DFT results

1. KInTe2 (I4/mcm, #140): r2SCAN+rVV10 cell volume per atom 33.9 Å3/atom [experimental value: volume = 33.53 Å³/atom (diffraction)]
2. Sr2Rh2Si (C2/c, #15): r2SCAN cell volume per atom 22.6 Å3/atom
3. ordered ZnGe0.5Si0.5P2 (I-4, #82), (1 0 1) surface: r2SCAN specific surface energy 1.00 J/m^2
4. NiAs-type IrSb: r2SCAN ΔHf -0.23 eV atom⁻¹
5. S (R-3): r2SCAN+rVV10 G 9 GPa, elastic modulus 23 GPa [experimental value: S (Fddd): Young's modulus = 19.4 GPa; S (orthorhombic, Fddd): shear modulus = 5.3 GPa (single crystal, 298 K, isotropic aggregate value)]
6. Janus SnSeS (P3m1): AFQMC on cohesion (with the RPA's size correction) atomisation energy per atom calculated with AFQMC 3.466 eV atom⁻¹, relative correlation contribution to the cohesive energy 55 %
7. HfTa3Si2 (Fmm2, #42), (1 0 1) surface: r2SCAN specific surface energy 2.61 J/m^2
8. wolframite-type iron tungstate: HSE06 maximum local magnetic moment 3.47 Bohr magnetons, saturation magnetization 0.00 T, magnetic energy difference ΔE = E_other − EFM (lowest-energy other order) -5 meV per magnetic atom [experimental value: ordered moment = 4.75 μB (for Fe, at 30 K, by neutron diffraction, on a powder)]